First-principles data

B1WC run on N in Cmcm, at 1.5 GPa finished: calculated energy band gap = 8.7 eV; vs measured: N2 (Pa-3): optical gap 8.5 eV (film, 6 K, VUV absorption)
optPBE-vdW run on B1 Ti1 in I41/amd finished: calculated energy band gap = 0.0 eV; vs measured: B1 Ti1 (Pnma): band gap 0 eV (a metal, no gap)
DFT-LDA run on C12H4F4Br2O2 in P-1 (remark: doubtful) finished: CBM effective mass = 2.17 mₑ
r2SCAN meta-GGA run on Co4 Ge4 Zr3 in Immm finished: density of states N(E) averaged over approximately EF ± 0.4 eV = 0.679 states/eV per atom